Relaxed structures from a DFT study of Rh on Mo's site in MoTe2 (P63/mmc)

They can include metastable forms and reference structures, such as a clean host or a free molecule. Learned potentials proposed many of the starting structures, and made any amorphous part.

A periodic cell (Mo17RhTe36, charge -3), relaxed in HSE06:
54
Lattice="10.6266 0 0 5.3133 9.2029 0 0 0 14.1809" pbc="T T T"
Te 1.982 0.938 1.654
Te 5.327 0.939 1.725
Te 8.666 0.987 1.698
Te 12.353 7.061 1.737
Te 3.505 4.113 1.823
Te 7.076 4.145 1.788
Te 8.933 7.037 1.764
Te 5.326 7.199 1.823
Te 10.611 3.744 2.225
Rh 10.65 1.242 3.276
Mo 3.666 2.04 3.519
Mo 6.937 2.116 3.522
Mo 7.252 8.188 3.493
Mo 14.019 8.172 3.506
Mo 5.307 5.121 3.559
Mo 10.656 8.095 3.565
Mo 8.755 5.156 3.667
Mo 12.415 5.209 3.653
Te 8.878 1.155 5.138
Te 1.78 1.092 5.177
Te 5.329 7.255 5.221
Te 5.326 0.968 5.346
Te 3.554 4.074 5.322
Te 7.01 4.104 5.372
Te 8.856 7.204 5.384
Te 12.419 7.206 5.413
Te 10.596 4.276 5.54
Te 5.308 5.126 8.848
Te 8.848 5.11 8.833
Te 12.395 5.109 8.833
Te 3.541 2.045 8.855
Te 7.083 2.045 8.858
Te 10.626 2.042 8.856
Te 7.079 8.185 8.86
Te 10.626 8.177 8.855
Te 14.172 8.188 8.854
Mo 1.778 1.029 10.639
Mo 5.315 1.027 10.63
Mo 8.856 1.027 10.638
Mo 3.541 4.099 10.629
Mo 7.082 4.099 10.631
Mo 10.625 4.1 10.617
Mo 8.854 7.144 10.625
Mo 5.313 7.165 10.634
Mo 12.406 7.15 10.624
Te 3.551 2.054 12.407
Te 7.078 2.051 12.407
Te 10.626 2.052 12.409
Te 5.307 5.117 12.409
Te 8.857 5.103 12.407
Te 12.388 5.106 12.403
Te 7.09 8.174 12.408
Te 10.626 8.169 12.395
Te 14.162 8.18 12.411

A periodic cell (Mo17RhTe36, charge -3), relaxed in HSE06 with forces of up to 0.14 eV/Å left:
54
Lattice="10.6266 0 0 5.3133 9.2029 0 0 0 14.1809" pbc="T T T"
Te 5.334 0.924 1.641
Te 1.965 0.927 1.654
Te 8.689 0.976 1.673
Te 8.937 7.073 1.747
Te 12.344 7.1 1.72
Te 7.108 4.12 1.827
Te 5.318 7.177 1.82
Te 3.462 4.091 1.862
Te 10.608 3.757 2.228
Rh 10.645 1.262 3.28
Mo 3.722 1.929 3.508
Mo 6.913 2.005 3.511
Mo 7.232 8.176 3.491
Mo 14.032 8.19 3.501
Mo 5.301 5.106 3.555
Mo 10.655 8.151 3.563
Mo 8.814 5.236 3.673
Mo 12.359 5.29 3.66
Te 1.773 1.08 5.172
Te 8.885 1.139 5.155
Te 5.322 7.233 5.215
Te 3.518 4.043 5.287
Te 7.037 4.068 5.332
Te 5.334 0.964 5.414
Te 8.858 7.254 5.402
Te 12.417 7.262 5.424
Te 10.597 4.312 5.572
Te 8.847 5.111 8.835
Te 12.399 5.111 8.836
Te 3.54 2.046 8.856
Te 7.083 2.046 8.86
Te 10.626 2.038 8.857
Te 5.308 5.12 8.851
Te 7.078 8.187 8.857
Te 10.626 8.178 8.855
Te 14.173 8.188 8.855
Mo 1.778 1.028 10.639
Mo 5.314 1.025 10.631
Mo 8.856 1.026 10.639
Mo 3.543 4.095 10.633
Mo 7.082 4.098 10.634
Mo 10.626 4.099 10.613
Mo 8.854 7.149 10.625
Mo 5.314 7.164 10.634
Mo 12.404 7.154 10.626
Te 7.078 2.049 12.408
Te 3.55 2.052 12.41
Te 10.627 2.053 12.408
Te 5.308 5.116 12.412
Te 8.861 5.104 12.404
Te 12.385 5.105 12.403
Te 7.089 8.174 12.409
Te 10.623 8.169 12.397
Te 14.164 8.178 12.411

A periodic cell (Mo17RhTe36, charge -1), relaxed in HSE06:
54
Lattice="10.6266 0 0 5.3133 9.2029 0 0 0 14.1809" pbc="T T T"
Te 12.376 7.186 1.634
Te 1.88 0.955 1.707
Te 7.026 4.139 1.727
Te 5.339 0.995 1.759
Te 3.493 4.09 1.818
Te 5.31 7.19 1.802
Te 8.89 7.16 1.754
Te 8.916 1.085 1.941
Te 10.613 4.001 1.952
Rh 10.907 1.872 3.541
Mo 3.554 1.978 3.542
Mo 6.969 2.169 3.542
Mo 5.304 5.122 3.542
Mo 8.706 5.166 3.543
Mo 12.397 5.322 3.542
Mo 10.699 8.13 3.541
Mo 14.037 8.07 3.542
Mo 7.146 8.187 3.542
Te 8.918 1.087 5.142
Te 10.615 4.001 5.131
Te 5.339 0.994 5.324
Te 3.493 4.09 5.266
Te 5.309 7.19 5.283
Te 8.891 7.162 5.329
Te 1.881 0.955 5.378
Te 7.026 4.139 5.357
Te 12.379 7.189 5.45
Te 3.539 2.05 8.861
Te 10.623 2.048 8.855
Te 7.08 2.051 8.86
Te 5.302 5.117 8.856
Te 8.849 5.112 8.86
Te 12.388 5.112 8.857
Te 7.078 8.179 8.862
Te 10.62 8.186 8.864
Te 14.166 8.188 8.859
Mo 1.769 1.028 10.632
Mo 5.315 1.032 10.634
Mo 8.858 1.035 10.631
Mo 3.538 4.1 10.632
Mo 7.076 4.1 10.633
Mo 10.624 4.092 10.632
Mo 5.31 7.162 10.632
Mo 8.854 7.161 10.633
Mo 12.397 7.163 10.63
Te 3.538 2.05 12.404
Te 10.623 2.047 12.407
Te 7.083 2.05 12.406
Te 5.301 5.118 12.409
Te 8.85 5.112 12.405
Te 12.388 5.114 12.405
Te 7.079 8.181 12.403
Te 10.623 8.183 12.401
Te 14.165 8.188 12.403

A periodic cell (Mo17RhTe36, charge +1, net moment 2 μB), relaxed in HSE06:
54
Lattice="10.6266 0 0 5.3133 9.2029 0 0 0 14.1809" pbc="T T T"
Te 5.32 1.014 1.744
Te 7.066 4.103 1.747
Te 5.314 7.137 1.747
Te 8.883 7.177 1.716
Te 12.389 7.169 1.735
Te 1.77 0.972 1.812
Te 3.52 4.083 1.784
Te 10.581 4.122 1.813
Te 8.96 1.081 1.904
Mo 3.554 2.009 3.541
Mo 7.014 2.09 3.542
Rh 10.805 2.151 3.541
Mo 5.312 5.112 3.542
Mo 12.371 5.149 3.542
Mo 8.781 5.192 3.542
Mo 7.112 8.079 3.541
Mo 14.166 8.09 3.541
Mo 10.639 8.185 3.542
Te 8.96 1.08 5.179
Te 1.771 0.971 5.271
Te 5.32 1.014 5.34
Te 3.521 4.082 5.299
Te 7.066 4.102 5.337
Te 10.582 4.12 5.27
Te 5.315 7.136 5.336
Te 12.389 7.168 5.348
Te 8.883 7.176 5.367
Te 3.536 2.041 8.861
Te 7.083 2.043 8.861
Te 10.623 2.043 8.863
Te 5.306 5.108 8.866
Te 8.851 5.111 8.863
Te 12.392 5.11 8.861
Te 7.08 8.179 8.864
Te 10.625 8.18 8.867
Te 14.166 8.181 8.861
Mo 1.77 1.024 10.633
Mo 5.314 1.029 10.632
Mo 8.857 1.025 10.633
Mo 3.538 4.089 10.633
Mo 7.085 4.09 10.633
Mo 10.626 4.091 10.632
Mo 5.312 7.16 10.632
Mo 8.855 7.159 10.632
Mo 12.402 7.159 10.633
Te 3.537 2.042 12.405
Te 7.083 2.043 12.404
Te 10.623 2.043 12.402
Te 5.306 5.109 12.399
Te 8.852 5.11 12.401
Te 12.391 5.109 12.404
Te 7.08 8.178 12.402
Te 10.626 8.18 12.398
Te 14.166 8.18 12.404

A periodic cell (Mo17RhTe36, net moment 3 μB), relaxed in HSE06 with forces of up to 0.13 eV/Å left:
54
Lattice="10.6266 0 0 5.3133 9.2029 0 0 0 14.1809" pbc="T T T"
Te 5.311 1.006 1.741
Te 8.921 7.145 1.678
Te 12.348 7.148 1.69
Te 3.53 4.093 1.781
Te 7.086 4.107 1.762
Te 10.603 4.157 1.784
Te 5.318 7.186 1.829
Te 1.739 0.986 1.869
Te 8.942 1.059 1.911
Mo 3.582 2.027 3.542
Mo 7.002 2.062 3.542
Rh 10.726 2.228 3.542
Mo 5.314 5.084 3.542
Mo 8.819 5.183 3.542
Mo 12.384 5.162 3.542
Mo 7.266 8.053 3.542
Mo 14.006 8.075 3.543
Mo 10.627 8.159 3.542
Te 1.739 0.985 5.215
Te 8.942 1.059 5.173
Te 5.311 1.006 5.343
Te 3.531 4.093 5.303
Te 7.086 4.106 5.322
Te 10.603 4.156 5.299
Te 5.319 7.185 5.256
Te 8.921 7.145 5.407
Te 12.348 7.147 5.395
Te 3.537 2.04 8.859
Te 7.083 2.041 8.86
Te 10.624 2.04 8.862
Te 5.309 5.109 8.861
Te 8.852 5.108 8.863
Te 12.395 5.108 8.861
Te 7.082 8.178 8.86
Te 10.626 8.18 8.866
Te 14.168 8.179 8.86
Mo 1.773 1.023 10.632
Mo 5.315 1.028 10.632
Mo 8.858 1.024 10.632
Mo 3.543 4.088 10.632
Mo 7.085 4.089 10.632
Mo 10.628 4.088 10.631
Mo 5.315 7.159 10.631
Mo 8.856 7.158 10.632
Mo 12.403 7.158 10.632
Te 3.538 2.041 12.405
Te 7.084 2.041 12.405
Te 10.624 2.04 12.402
Te 5.309 5.109 12.402
Te 8.852 5.106 12.401
Te 12.395 5.106 12.402
Te 7.081 8.177 12.403
Te 10.626 8.179 12.398
Te 14.168 8.178 12.404

A periodic cell (Mo17RhTe36, net moment 1 μB), relaxed in HSE06:
54
Lattice="10.6266 0 0 5.3133 9.2029 0 0 0 14.1809" pbc="T T T"
Te 5.307 1.016 1.733
Te 8.907 7.172 1.686
Te 12.36 7.169 1.716
Te 3.516 4.079 1.788
Te 7.089 4.104 1.765
Te 10.59 4.167 1.79
Te 5.319 7.134 1.785
Te 1.741 0.966 1.854
Te 8.976 1.073 1.93
Mo 3.564 2.013 3.542
Mo 6.994 2.062 3.542
Rh 10.796 2.244 3.542
Mo 5.307 5.081 3.542
Mo 8.812 5.216 3.542
Mo 12.365 5.162 3.542
Mo 7.2 8.025 3.541
Mo 14.089 8.062 3.541
Mo 10.62 8.192 3.542
Te 1.741 0.965 5.231
Te 8.976 1.071 5.154
Te 3.516 4.079 5.296
Te 7.089 4.103 5.319
Te 10.59 4.167 5.293
Te 5.318 7.133 5.298
Te 5.307 1.015 5.351
Te 8.907 7.172 5.398
Te 12.362 7.169 5.368
Te 3.536 2.039 8.859
Te 7.083 2.04 8.86
Te 10.623 2.042 8.861
Te 5.308 5.106 8.861
Te 8.85 5.109 8.863
Te 12.394 5.109 8.86
Te 7.079 8.177 8.861
Te 10.625 8.181 8.867
Te 14.168 8.179 8.859
Mo 1.77 1.023 10.633
Mo 5.314 1.028 10.632
Mo 8.858 1.023 10.632
Mo 3.54 4.087 10.632
Mo 7.083 4.088 10.633
Mo 10.627 4.089 10.631
Mo 5.313 7.156 10.631
Mo 8.854 7.159 10.632
Mo 12.403 7.158 10.632
Te 3.536 2.04 12.406
Te 7.084 2.04 12.405
Te 10.623 2.042 12.404
Te 5.307 5.106 12.403
Te 8.85 5.108 12.401
Te 12.394 5.108 12.403
Te 7.079 8.176 12.403
Te 10.626 8.179 12.398
Te 14.168 8.177 12.404

A periodic cell (Mo17RhTe36, charge +2, net moment 1 μB), relaxed in DD-RSH-CAM:
54
Lattice="10.6266 0 0 5.3133 9.2029 0 0 0 14.1809" pbc="T T T"
Te 5.316 1.044 1.748
Te 7.105 4.105 1.75
Te 10.623 4.179 1.74
Te 5.317 7.112 1.716
Te 8.879 7.18 1.709
Te 12.379 7.183 1.735
Te 3.539 4.095 1.762
Te 1.68 1.02 1.876
Te 8.947 1.026 1.866
Mo 3.556 2.058 3.54
Mo 7.072 2.073 3.54
Rh 10.623 2.29 3.539
Mo 5.323 5.111 3.54
Mo 12.372 5.135 3.54
Mo 8.874 5.156 3.54
Mo 7.083 8.046 3.539
Mo 14.189 8.059 3.539
Mo 10.617 8.212 3.54
Te 1.68 1.02 5.203
Te 8.948 1.026 5.213
Te 5.317 1.044 5.332
Te 3.54 4.094 5.317
Te 7.106 4.103 5.33
Te 10.623 4.178 5.338
Te 12.38 7.183 5.345
Te 5.318 7.111 5.362
Te 8.879 7.18 5.37
Te 3.538 2.044 8.858
Te 7.087 2.043 8.857
Te 10.626 2.046 8.862
Te 5.313 5.11 8.867
Te 8.855 5.116 8.862
Te 12.397 5.116 8.861
Te 7.084 8.185 8.861
Te 10.627 8.186 8.866
Te 14.17 8.183 8.861
Mo 1.774 1.029 10.636
Mo 5.318 1.035 10.634
Mo 8.86 1.03 10.635
Mo 3.543 4.092 10.634
Mo 7.092 4.09 10.634
Mo 10.631 4.097 10.633
Mo 5.319 7.165 10.635
Mo 8.857 7.166 10.635
Mo 12.404 7.165 10.635
Te 3.539 2.046 12.412
Te 7.087 2.045 12.412
Te 10.625 2.049 12.407
Te 5.313 5.11 12.402
Te 8.856 5.115 12.405
Te 12.396 5.116 12.408
Te 7.083 8.184 12.41
Te 10.627 8.187 12.403
Te 14.169 8.183 12.409

A periodic cell (Mo17RhTe36, net moment 1 μB), relaxed in DD-RSH-CAM with forces of up to 0.17 eV/Å left:
54
Lattice="10.6266 0 0 5.3133 9.2029 0 0 0 14.1809" pbc="T T T"
Te 5.276 1.012 1.688
Te 10.624 4.192 1.731
Te 8.9 7.18 1.696
Te 12.359 7.179 1.732
Te 3.537 4.078 1.783
Te 7.131 4.094 1.799
Te 5.322 7.11 1.753
Te 1.69 0.996 1.889
Te 8.96 1.062 1.925
Mo 3.575 2.014 3.542
Mo 6.938 1.991 3.541
Rh 10.721 2.329 3.541
Mo 5.311 5.091 3.542
Mo 12.365 5.13 3.542
Mo 8.926 5.207 3.542
Mo 7.159 8.02 3.541
Mo 14.124 8.045 3.542
Mo 10.603 8.23 3.542
Te 1.691 0.995 5.195
Te 8.96 1.062 5.157
Te 3.537 4.077 5.301
Te 7.132 4.092 5.283
Te 5.323 7.109 5.33
Te 5.278 1.012 5.394
Te 10.623 4.191 5.352
Te 8.9 7.181 5.387
Te 12.36 7.179 5.352
Te 3.534 2.037 8.855
Te 7.085 2.037 8.854
Te 10.623 2.041 8.858
Te 5.312 5.102 8.856
Te 8.851 5.109 8.86
Te 12.397 5.108 8.857
Te 7.08 8.177 8.857
Te 10.625 8.177 8.863
Te 14.17 8.176 8.856
Mo 1.769 1.022 10.633
Mo 5.315 1.026 10.632
Mo 8.858 1.022 10.633
Mo 3.544 4.085 10.632
Mo 7.086 4.084 10.633
Mo 10.629 4.09 10.632
Mo 5.316 7.153 10.632
Mo 8.854 7.159 10.633
Mo 12.404 7.157 10.632
Te 3.536 2.038 12.41
Te 7.085 2.037 12.411
Te 10.622 2.041 12.407
Te 5.311 5.102 12.408
Te 8.851 5.108 12.405
Te 12.398 5.107 12.406
Te 7.079 8.176 12.409
Te 10.626 8.177 12.402
Te 14.169 8.175 12.409

A periodic cell (Mo17RhTe36, charge -1, net moment 2 μB), relaxed in DD-RSH-CAM:
54
Lattice="10.6266 0 0 5.3133 9.2029 0 0 0 14.1809" pbc="T T T"
Te 8.928 7.17 1.603
Te 5.305 0.985 1.718
Te 12.357 7.146 1.689
Te 1.792 0.943 1.819
Te 3.518 4.078 1.795
Te 7.069 4.101 1.766
Te 10.546 4.139 1.842
Te 5.327 7.2 1.833
Te 8.975 1.108 1.946
Mo 3.576 1.986 3.542
Mo 6.943 2.032 3.542
Rh 10.878 2.171 3.542
Mo 5.311 5.095 3.542
Mo 12.366 5.174 3.542
Mo 8.751 5.319 3.542
Mo 7.318 8.038 3.542
Mo 10.62 8.138 3.542
Mo 14.009 8.089 3.543
Te 8.975 1.108 5.138
Te 10.545 4.138 5.241
Te 1.792 0.943 5.265
Te 3.519 4.078 5.288
Te 7.07 4.1 5.317
Te 5.327 7.198 5.252
Te 5.304 0.985 5.364
Te 12.357 7.146 5.396
Te 8.927 7.171 5.481
Te 3.536 2.042 8.853
Te 7.082 2.045 8.854
Te 10.623 2.042 8.854
Te 5.303 5.109 8.852
Te 8.847 5.106 8.859
Te 12.392 5.108 8.853
Te 7.077 8.177 8.856
Te 10.626 8.181 8.862
Te 14.165 8.181 8.853
Mo 1.77 1.024 10.633
Mo 5.313 1.03 10.632
Mo 8.857 1.026 10.632
Mo 3.539 4.09 10.632
Mo 7.077 4.092 10.633
Mo 10.625 4.089 10.631
Mo 5.31 7.158 10.631
Mo 8.853 7.158 10.632
Mo 12.402 7.157 10.632
Te 3.537 2.042 12.412
Te 7.082 2.043 12.411
Te 10.623 2.042 12.41
Te 5.302 5.111 12.412
Te 8.848 5.106 12.406
Te 12.391 5.107 12.41
Te 7.076 8.176 12.408
Te 10.626 8.18 12.402
Te 14.166 8.18 12.411

A periodic cell (Mo17RhTe36, charge -2, net moment 1 μB), relaxed in DD-RSH-CAM with forces of up to 0.14 eV/Å left:
54
Lattice="10.6266 0 0 5.3133 9.2029 0 0 0 14.1809" pbc="T T T"
Te 8.947 7.17 1.609
Te 12.355 7.191 1.627
Te 5.304 0.965 1.671
Te 1.783 0.953 1.836
Te 3.514 4.065 1.823
Te 7.1 4.085 1.799
Te 5.326 7.208 1.843
Te 8.916 1.065 1.924
Te 10.614 4.12 1.867
Mo 3.636 1.932 3.542
Mo 6.906 1.965 3.541
Rh 10.776 2.092 3.541
Mo 5.32 5.105 3.542
Mo 8.82 5.334 3.541
Mo 12.402 5.322 3.542
Mo 7.32 8.042 3.542
Mo 13.97 8.082 3.544
Mo 10.636 8.152 3.542
Te 1.781 0.953 5.248
Te 8.918 1.066 5.161
Te 10.614 4.12 5.214
Te 5.326 7.206 5.243
Te 3.514 4.065 5.262
Te 7.101 4.084 5.282
Te 5.303 0.965 5.413
Te 8.947 7.17 5.474
Te 12.354 7.191 5.459
Te 5.312 5.107 8.847
Te 3.543 2.041 8.851
Te 7.087 2.044 8.854
Te 10.631 2.042 8.853
Te 8.855 5.104 8.856
Te 12.402 5.106 8.852
Te 7.085 8.175 8.852
Te 10.63 8.18 8.861
Te 14.177 8.181 8.853
Mo 1.777 1.021 10.632
Mo 5.319 1.028 10.633
Mo 8.865 1.027 10.632
Mo 3.55 4.09 10.633
Mo 7.083 4.091 10.634
Mo 10.635 4.088 10.632
Mo 5.321 7.153 10.631
Mo 8.859 7.156 10.632
Mo 12.409 7.157 10.632
Te 3.542 2.041 12.414
Te 7.089 2.043 12.412
Te 10.632 2.041 12.412
Te 5.312 5.109 12.418
Te 8.856 5.103 12.41
Te 12.4 5.106 12.412
Te 7.085 8.174 12.411
Te 10.631 8.177 12.403
Te 14.177 8.179 12.41

A periodic cell (Mo17RhTe36, charge +3), relaxed in DD-RSH-CAM:
54
Lattice="10.6266 0 0 5.3133 9.2029 0 0 0 14.1809" pbc="T T T"
Te 8.888 7.181 1.747
Te 5.325 1.026 1.808
Te 3.55 4.096 1.801
Te 7.093 4.11 1.792
Te 5.331 7.152 1.792
Te 12.402 7.169 1.795
Te 1.774 1.001 1.865
Te 8.894 1.038 1.858
Te 10.612 4.12 1.861
Mo 3.562 2.064 3.604
Mo 7.081 2.082 3.606
Rh 10.657 2.077 3.552
Mo 5.323 5.114 3.585
Mo 12.43 5.135 3.602
Mo 8.802 5.199 3.603
Mo 7.128 8.09 3.603
Mo 14.189 8.143 3.606
Mo 10.625 8.177 3.592
Te 1.747 1.012 5.307
Te 8.924 1.055 5.316
Te 10.612 4.095 5.304
Te 5.331 1.033 5.375
Te 3.557 4.101 5.386
Te 7.088 4.112 5.396
Te 5.332 7.145 5.396
Te 8.886 7.179 5.442
Te 12.405 7.171 5.39
Te 3.525 2.028 8.81
Te 7.08 2.029 8.812
Te 10.619 2.035 8.819
Te 5.301 5.106 8.818
Te 8.851 5.101 8.812
Te 12.381 5.103 8.809
Te 7.075 8.183 8.814
Te 10.617 8.175 8.818
Te 14.156 8.181 8.81
Mo 1.762 1.02 10.589
Mo 5.307 1.021 10.577
Mo 8.853 1.018 10.586
Mo 3.533 4.082 10.573
Mo 7.081 4.084 10.571
Mo 10.622 4.084 10.581
Mo 5.306 7.16 10.574
Mo 8.849 7.154 10.572
Mo 12.392 7.155 10.573
Te 5.304 5.105 12.349
Te 3.535 2.041 12.363
Te 7.075 2.041 12.36
Te 10.618 2.039 12.367
Te 8.846 5.106 12.355
Te 12.39 5.107 12.357
Te 7.075 8.17 12.358
Te 10.619 8.174 12.354
Te 14.159 8.171 12.36

A periodic cell (Mo17RhTe36, charge +3), relaxed in DD-RSH-CAM:
54
Lattice="10.6266 0 0 5.3133 9.2029 0 0 0 14.1809" pbc="T T T"
Te 5.325 7.098 1.747
Te 8.888 7.182 1.73
Te 5.326 1.043 1.789
Te 3.545 4.092 1.782
Te 7.119 4.1 1.771
Te 10.634 4.187 1.776
Te 12.39 7.184 1.755
Te 1.676 1.015 1.906
Te 8.968 1.027 1.889
Mo 3.547 2.061 3.562
Mo 7.1 2.077 3.563
Rh 10.633 2.299 3.574
Mo 5.331 5.089 3.564
Mo 12.391 5.143 3.564
Mo 8.877 5.162 3.563
Mo 7.096 8.037 3.562
Mo 14.191 8.059 3.562
Mo 10.626 8.199 3.565
Te 1.684 1.011 5.226
Te 8.96 1.024 5.241
Te 5.326 1.044 5.339
Te 3.546 4.091 5.344
Te 7.117 4.101 5.354
Te 10.633 4.193 5.357
Te 5.325 7.099 5.376
Te 8.886 7.184 5.396
Te 12.39 7.187 5.372
Te 3.527 2.034 8.838
Te 7.075 2.033 8.837
Te 10.615 2.036 8.844
Te 5.302 5.098 8.847
Te 8.843 5.106 8.843
Te 12.388 5.105 8.842
Te 7.072 8.172 8.842
Te 10.617 8.175 8.848
Te 14.159 8.171 8.842
Mo 1.766 1.014 10.61
Mo 5.308 1.024 10.609
Mo 8.852 1.016 10.609
Mo 3.536 4.079 10.61
Mo 7.084 4.077 10.61
Mo 10.622 4.085 10.607
Mo 5.309 7.15 10.61
Mo 8.85 7.154 10.611
Mo 12.398 7.151 10.611
Te 3.531 2.029 12.385
Te 7.078 2.027 12.385
Te 10.617 2.031 12.378
Te 5.305 5.093 12.377
Te 8.848 5.098 12.379
Te 12.388 5.097 12.382
Te 7.075 8.166 12.383
Te 10.62 8.171 12.376
Te 14.163 8.166 12.383

A periodic cell (Mo17RhTe36, charge -3), relaxed in DD-RSH-CAM:
54
Lattice="10.6266 0 0 5.3133 9.2029 0 0 0 14.1809" pbc="T T T"
Te 1.979 0.94 1.65
Te 5.328 0.937 1.716
Te 8.671 0.989 1.694
Te 12.355 7.065 1.73
Te 3.503 4.111 1.82
Te 7.077 4.143 1.781
Te 8.931 7.039 1.758
Te 5.327 7.198 1.82
Te 10.61 3.753 2.217
Rh 10.651 1.255 3.278
Mo 3.669 2.034 3.519
Mo 6.936 2.113 3.522
Mo 7.249 8.188 3.494
Mo 14.023 8.171 3.508
Mo 5.308 5.117 3.558
Mo 10.656 8.094 3.565
Mo 8.753 5.16 3.665
Mo 12.413 5.213 3.651
Te 8.879 1.156 5.145
Te 1.781 1.093 5.184
Te 5.33 7.25 5.227
Te 3.552 4.074 5.324
Te 5.327 0.966 5.354
Te 7.01 4.102 5.376
Te 8.856 7.206 5.39
Te 12.42 7.207 5.419
Te 10.594 4.271 5.533
Te 5.308 5.126 8.843
Te 8.847 5.109 8.829
Te 12.395 5.109 8.829
Te 14.172 8.188 8.85
Te 3.54 2.045 8.852
Te 7.082 2.045 8.855
Te 10.626 2.041 8.853
Te 7.079 8.184 8.857
Te 10.626 8.176 8.852
Mo 1.778 1.03 10.639
Mo 5.316 1.027 10.63
Mo 8.856 1.027 10.638
Mo 3.542 4.099 10.629
Mo 7.082 4.099 10.631
Mo 10.625 4.1 10.617
Mo 8.854 7.143 10.626
Mo 12.407 7.149 10.624
Mo 5.313 7.165 10.635
Te 3.551 2.054 12.411
Te 7.078 2.05 12.412
Te 10.625 2.051 12.414
Te 5.307 5.117 12.414
Te 8.856 5.102 12.412
Te 12.387 5.105 12.408
Te 7.09 8.174 12.412
Te 10.626 8.168 12.399
Te 14.162 8.18 12.416

A periodic cell (Mo17RhTe36, charge -3), relaxed in DD-RSH-CAM with forces of up to 0.13 eV/Å left:
54
Lattice="10.6266 0 0 5.3133 9.2029 0 0 0 14.1809" pbc="T T T"
Te 1.957 0.926 1.647
Te 5.333 0.924 1.636
Te 8.697 0.975 1.667
Te 8.935 7.081 1.74
Te 12.348 7.105 1.715
Te 7.109 4.116 1.821
Te 5.317 7.171 1.814
Te 3.463 4.088 1.856
Te 10.608 3.768 2.218
Rh 10.646 1.284 3.281
Mo 3.714 1.926 3.507
Mo 6.918 1.997 3.51
Mo 7.224 8.176 3.491
Mo 14.038 8.188 3.503
Mo 5.302 5.102 3.554
Mo 10.657 8.153 3.563
Mo 8.815 5.243 3.67
Mo 12.361 5.292 3.658
Te 1.771 1.077 5.184
Te 8.889 1.138 5.166
Te 5.322 7.225 5.221
Te 3.518 4.04 5.291
Te 7.04 4.065 5.335
Te 5.332 0.964 5.418
Te 8.858 7.259 5.406
Te 12.418 7.264 5.429
Te 10.596 4.31 5.57
Te 5.308 5.119 8.848
Te 8.847 5.111 8.83
Te 12.397 5.111 8.832
Te 3.54 2.046 8.853
Te 7.083 2.046 8.857
Te 10.626 2.038 8.854
Te 7.077 8.186 8.855
Te 10.625 8.177 8.852
Te 14.173 8.188 8.852
Mo 1.778 1.028 10.64
Mo 5.314 1.025 10.632
Mo 8.856 1.025 10.64
Mo 3.542 4.095 10.633
Mo 7.083 4.098 10.635
Mo 10.626 4.099 10.614
Mo 8.854 7.147 10.625
Mo 5.314 7.163 10.635
Mo 12.405 7.153 10.626
Te 7.077 2.049 12.413
Te 3.55 2.052 12.415
Te 10.626 2.052 12.413
Te 5.307 5.115 12.416
Te 8.861 5.103 12.41
Te 12.384 5.104 12.408
Te 7.089 8.173 12.414
Te 10.623 8.168 12.4
Te 14.164 8.178 12.415

A periodic cell (Mo17RhTe36, charge -1), relaxed in DD-RSH-CAM:
54
Lattice="10.6266 0 0 5.3133 9.2029 0 0 0 14.1809" pbc="T T T"
Te 12.377 7.185 1.63
Te 1.878 0.957 1.705
Te 7.027 4.138 1.721
Te 5.339 0.993 1.754
Te 3.494 4.091 1.814
Te 5.311 7.189 1.796
Te 8.89 7.162 1.75
Te 8.915 1.084 1.938
Te 10.612 4.004 1.946
Rh 10.903 1.877 3.541
Mo 3.556 1.979 3.542
Mo 6.968 2.168 3.542
Mo 5.306 5.122 3.542
Mo 8.706 5.166 3.543
Mo 12.398 5.319 3.542
Mo 10.699 8.128 3.541
Mo 14.04 8.069 3.543
Mo 7.145 8.186 3.542
Te 8.917 1.086 5.146
Te 10.614 4.004 5.136
Te 5.339 0.993 5.329
Te 3.494 4.091 5.271
Te 5.31 7.189 5.289
Te 8.891 7.164 5.332
Te 1.879 0.957 5.38
Te 7.028 4.138 5.364
Te 12.38 7.189 5.454
Te 3.539 2.049 8.857
Te 10.623 2.048 8.851
Te 7.079 2.051 8.857
Te 5.302 5.117 8.851
Te 8.848 5.112 8.856
Te 12.388 5.112 8.853
Te 7.078 8.178 8.858
Te 10.62 8.186 8.86
Te 14.166 8.188 8.854
Mo 1.769 1.028 10.631
Mo 5.315 1.032 10.634
Mo 8.858 1.035 10.631
Mo 3.538 4.1 10.632
Mo 7.076 4.1 10.633
Mo 10.624 4.092 10.632
Mo 5.31 7.162 10.632
Mo 8.854 7.161 10.633
Mo 12.398 7.163 10.63
Te 3.538 2.05 12.408
Te 10.623 2.047 12.411
Te 7.083 2.05 12.41
Te 5.301 5.117 12.413
Te 8.85 5.111 12.409
Te 12.388 5.113 12.41
Te 7.079 8.18 12.407
Te 10.623 8.182 12.405
Te 14.165 8.188 12.407

A periodic cell (Mo17RhTe36, charge -1), relaxed in DD-RSH-CAM with forces of up to 0.11 eV/Å left:
54
Lattice="10.6266 0 0 5.3133 9.2029 0 0 0 14.1809" pbc="T T T"
Te 12.368 7.193 1.633
Te 1.867 0.958 1.712
Te 5.332 0.984 1.729
Te 7.042 4.126 1.746
Te 8.895 7.18 1.721
Te 3.494 4.082 1.823
Te 5.317 7.192 1.807
Te 8.925 1.084 1.921
Te 10.604 4.01 1.928
Mo 3.562 1.948 3.541
Rh 10.9 1.894 3.542
Mo 6.953 2.094 3.542
Mo 5.305 5.118 3.542
Mo 8.746 5.225 3.543
Mo 12.376 5.317 3.542
Mo 10.681 8.148 3.541
Mo 14.027 8.086 3.542
Mo 7.174 8.194 3.542
Te 8.926 1.084 5.162
Te 10.606 4.009 5.154
Te 3.494 4.081 5.262
Te 7.042 4.125 5.338
Te 5.318 7.191 5.279
Te 1.868 0.958 5.372
Te 5.331 0.983 5.353
Te 8.896 7.18 5.362
Te 12.369 7.194 5.452
Te 3.538 2.05 8.856
Te 10.622 2.047 8.854
Te 7.08 2.051 8.856
Te 5.302 5.116 8.851
Te 8.85 5.111 8.855
Te 12.389 5.112 8.854
Te 7.078 8.179 8.857
Te 10.62 8.185 8.86
Te 14.165 8.187 8.854
Mo 1.77 1.028 10.632
Mo 5.314 1.032 10.633
Mo 8.857 1.032 10.631
Mo 3.539 4.099 10.633
Mo 7.078 4.1 10.633
Mo 10.624 4.092 10.632
Mo 5.309 7.163 10.632
Mo 8.854 7.16 10.632
Mo 12.398 7.163 10.632
Te 3.538 2.049 12.409
Te 7.083 2.05 12.409
Te 10.623 2.046 12.409
Te 5.302 5.117 12.413
Te 8.851 5.111 12.41
Te 12.388 5.112 12.41
Te 7.078 8.179 12.407
Te 10.621 8.183 12.405
Te 14.165 8.187 12.408
